DFT results

FeOCl (space group P2/c, No. 13) was studied in DFT (LDA), where its largest spin moment on one atom equals 3.698 μB.
Au$_{2}$MnF$_{6}$ (space group P4$_{2}$/mnm, No. 136) was studied in PBE+U, where its largest spin moment on one atom equals 4.150 μB.
NaMn$_{2}$InTe$_{4}$ (space group I-42m, No. 121) was studied in r²SCAN+rVV10, where its largest spin moment on one atom equals 4.317 μB.
Within PBE+U, elpasolite K$_{2}$NaFeF$_{6}$ is found to have a largest spin moment on one atom of 4.420 μB.
Within DFT-PBEsol, Sr$_{2}$Mn$_{2}$O$_{5}$ (space group Pbam, No. 55) (↑↓↑↓ spin stacking of (100) planes) is found to have a largest spin moment on one atom of 3.217 μB and an energy relative to the ferromagnetic start of -59.20 meV per Mn atom. When Sr2Mn2O5 (Pbam) is measured, the ordered moment is 3.44 μB (for Mn, 20 K, neutron powder diffraction).
Within PBE+U, Li$_{3}$MgV$_{8}$O$_{16}$ (space group Cm, No. 8) is found to have a largest spin moment on one atom of 1.940 μB.
Zn$_{4}$RhFeO$_{7}$ (space group P6$_{3}$/mmc, No. 194) was studied in PBE+U, where its largest spin moment on one atom equals 4.290 μB.
Within DFT-PBE, CaCrZn$_{6}$Al$_{3}$ (space group P6$_{3}$/mmc, No. 194) is found to have a largest spin moment on one atom of 2.630 μB.
Within DFT-HSE06, a sheet of FeI2 (+0.5% biaxial strain in its plane) (remark: not the ground state; doubtful: the run may have ended in a false, metastable or unconverged electronic or spin state) is found to have a largest spin moment on one atom of 3.584 μB.
Rb$_{2}$CrGe$_{3}$O$_{9}$ (space group R3, No. 146) was studied in DFT-r2SCAN, where its largest spin moment on one atom equals 2.060 μB.
Within DFT-HSE06, Li$_{2}$NiW$_{2}$O$_{8}$ (space group P-1, No. 2) is found to have a largest spin moment on one atom of 1.723 μB. Experimentally, it has an ordered moment of 1.8 μB (triclinic, for Ni, 1.5 K, neutron powder diffraction).
Ba$_{4}$AgV$_{3}$O$_{12}$ (space group Im-3m, No. 229) was studied in PBE+U, where its largest spin moment on one atom equals 0.000 μB.
A sheet of NiBr2 was studied in rSCAN, where its largest spin moment on one atom equals 1.519 μB.
Within DFT-PBE, YCo3Pd2 (space group P6322) is found to have a largest spin moment on one atom of 1.660 μB.
Pb$_{2}$FeTaO$_{6}$ (space group Fm-3m, No. 225) (+3% uniaxial deformation along [111]) was studied in DFT-PBEsol (remark: not the ground state), where its largest spin moment on one atom equals 4.003 μB and its uniaxial stress, positive in tension equals 6.028 GPa. In the lab, unstrained Pb2FeTaO6 (alloy, R3m) shows an ordered moment of 3.08 μB (for Fe, 10 K, neutron powder diffraction).
alpha-FeSO$_{4}$ (ferromagnetic configuration) was studied in LAK, where its largest spin moment on one atom equals 3.697 μB. Experiment gives FeSO4 (orthorhombic, Cmcm) an ordered moment of 4.1 μB (for Fe, 4.2 K).
Within RPBE, VSe (space group Cmcm, No. 63) (shear strain of +1.5% between the [010] and [001] directions) is found to have a largest spin moment on one atom of 2.224 μB.
Within PBE0, LiCoF$_{4}$ (space group P2$_{1}$/c, No. 14) (-2% uniaxial deformation along [100]) (remark: not the ground state) is found to have a largest spin moment on one atom of 3.170 μB. Experimentally, unstrained LiCoF4 (P21/c) has an ordered moment of 3.62 μB (for Co, 2 K, neutron powder diffraction).
spinel CdCr2S4 (space group Fd-3m) was studied in DFT-PBE, where its largest spin moment on one atom equals 2.748 μB. When it is measured, the ordered moment is 3 μB (normal cubic spinel, single crystal, for Cr, 2 K, SQUID magnetometry).
Within DFT-r2SCAN, BaMn$_{3}$Cr$_{4}$O$_{12}$ (space group Im-3, No. 204) is found to have a largest spin moment on one atom of 3.830 μB.
SrCaRu2O6 (space group I-42m) was studied in DFT-PBE (remark: doubtful), where its largest spin moment on one atom equals 1.333 μB.
Within LDA+U, Mg$_{3}$MnO$_{4}$ (space group C2/m, No. 12) (+1.5% uniaxial deformation along [001]) is found to have a largest spin moment on one atom of 4.553 μB.
EuPd2Si (space group Pnma) was studied in PBE+U, where its largest spin moment on one atom equals 6.710 μB.
V$_{6}$Pt$_{7}$Ga$_{8}$Al$_{8}$ (space group Fm-3m, No. 225) was studied in DFT-PBE, where its largest spin moment on one atom equals 1.360 μB.